CdC6O4N2H2 (P21/c): calculated and measured properties

Volume: measured: 11.26 Å³/atom (292 K, diffraction); 11.25 Å³/atom (298 K, diffraction) | calculated: r²SCAN+rVV10 10.69 Å³/atom